First-principles data

Crystal & Space group & System & Functional & Result & expt. \\
\hline
SnHg$_{6}$S$_{3}$Te$_{4}$ & Cm, no. 8 & - & PET-MAD-S 1.6 (machine-learned potential) & compression modulus 18 GPa & - \\
Mg$_{3}$SeS$_{2}$ & Cmcm, no. 63 & - & DFT-HSE06 & calculated band-gap energy 4.0 eV & - \\
InGa3Ge4O14 & R-3m & - & DFT-PBEsol & elastic Debye temperature θ$_{D}$ 511.0 K & - \\
niobium silicide NbSi & Cmcm, no. 63 & - & DFT-r2SCAN & density ρ 6.559 g cm⁻³; mean nearest-neighbor separation 2.502 angstrom; unit-cell parameter a 3.509 angstrom; unit cell dimension b 9.404 angstrom; c lattice constant 3.713 angstrom; avg. NN distance at the Nb site (7 neighbors) 2.650 angstrom & - \\
Ca$_{2}$AlGaTa$_{2}$O$_{10}$ & C2, no. 5 & - & MACE-MPA-0 (machine-learned potential) & volume 13 Å³/atom & - \\
Sc$_{3}$Bi$_{2}$ intermetallic & R-3m, no. 166 & - & DFT-r2SCAN & volume 27 Å³/atom & - \\
In7P5As2 & R3m & - & DD-r2SCANH & calculated direct band gap 0.974 eV & - \\
zirconium nickel germanide ZrNiGe$_{2}$ & P4/nmm, no. 129 & - & MACE-MPA-0 (machine-learned potential) & ΔH$_{f}$ -0.6 eV atom⁻¹ & - \\
cubic strontium titanate & - & - & SCAN+rVV10 & volume 12 Å³/atom & volume 11.85 Å³/atom (diffraction) \\
ZrTi$_{3}$Au$_{4}$Al$_{4}$ intermetallic & C2/m, no. 12 & - & PET-OMat-S (machine-learned potential) & ΔH$_{f}$ -0.5 eV atom⁻¹ & - \\
SiGe & P21 & -3% uniaxial strain along [100] & DFT-r2SCAN & strain energy 10.76 meV per atom; uniaxial stress σ (positive in tension) -5.935 GPa & - \\
strontium indium oxide Sr$_{3}$InO & Pm-3m, no. 221 & +2% (001) biaxial strain & DFT-HSE06 & lowest zone-center optical phonon frequency (negative if imaginary) 75.91 cm^-1 & - \\